According to GGA-PBEsol, Al7PAs2Sb4 (R3m, no. 160) has a harmonic average of the effective mass of holes over crystal directions of 0.243 m_0. According to LAK, Ga2Bi2Se5 (P-3m1, no. 164) has a calculated band gap of 0.00 eV. At the r²SCAN level, Hf3CuCo2 (P-3m1, no. 164) (remark: doubtful: it includes the strain energy of another functional's geometry) shows a ΔEf of -0.31 eV/atom. At the r²SCAN level, La6GaPb2 (Amm2, no. 38) shows an atomic volume of 32.8 Å³ per atom. According to HISS, C12Cl8N4S2 (C2/m, no. 12) (at 3 GPa) has a calculated minimum direct energy gap of 1.391 eV. At the GGA-PBEsol level, ZnSiP2 (Pna2_1, no. 33) (+1.5% uniaxial strain along [100], other dimensions held) shows a strong-absorption onset (α = 10 μm⁻¹) of 2.541 eV, a reflectance at 589 nm of 36.58 %, a refractive index at 589 nm of 4.060, an optical constant k at λ = 589 nm of 0.079, a refractive index at 193 nm of 1.408 and an optical constant k at λ = 193 nm of 2.749. Measurements on unstrained ZnSiP2 (I-42d) find a refractive index of 3.31 (at 600 nm, in the basal plane, 300 K). According to SOGGA, ZnSiO3 (Amm2, no. 38) has an atomic volume of 13.0 Å³ per atom. As measured, ZnSiO3 (C2/c) has a volume of 11.05 Å³/atom (diffraction). At the PBEsol+U level, ZnCuAl4O8 (F-43m, no. 216) (at 2 GPa) shows a magnetization M of 0.07 Bohr magnetons per atom. According to GGA-PBEsol, ordered Mo0.5W0.5N2 (P-6m2, no. 187) (+3% biaxial strain in the (11-20) plane) has a harmonic average of the effective mass of holes over crystal directions of 0.428 m_0, an energy difference ΔE with respect to the unstrained lattice of 43.19 meV atom⁻¹ and a mean in-plane stress σ∥ (positive = tensile) of 23.91 GPa. According to LDA, PtAgF6 (R-3) (at 12 GPa) has a DOS within ~0.2 eV of EF of 0.775 states/eV per atom. At the WC level, TiPdNiGa (F-43m, no. 216) (remark: doubtful: it includes the strain energy of another functional's geometry) shows a ΔEf of -0.59 eV/atom. According to PBEsol+DMFT, Hf3Pt2NiAl3 (P-62m) has a max. long-lived d moment (PM state) of 0.019 μ_B, an instantaneous d-shell moment (maximum over sites) of 0.983 μ_B and a m*/m_band of 1.020. According to optB88-vdW, B2 NiAl (Pm-3m, no. 221) (remark: doubtful: it includes the strain energy of another functional's geometry) has a ΔEf of -0.66 eV/atom. In the lab, it shows a formation enthalpy of -120 kJ/mol (B2). According to r²SCAN, La2CoSiGe (Cm, no. 8) (-2.4% uniaxial strain along [100], other dimensions held) has an average nearest-neighbor distance of 2.609 Å, a d_min(Ge–first shell) of 2.455 Å and a d_max from Ge to its first coordination shell of 2.559 Å. At the HSE12 level, RbK2Ag3C6 (C2/m, no. 12) shows a calculated band gap of 3.85 eV. According to SCAN, Fe6O (P-31m) has a DOS within ~0.2 eV of EF of 0.707 states/eV per atom, a near-EF spin polarization of -72.79 % and a maximum local spin moment of 2.898 μ_B.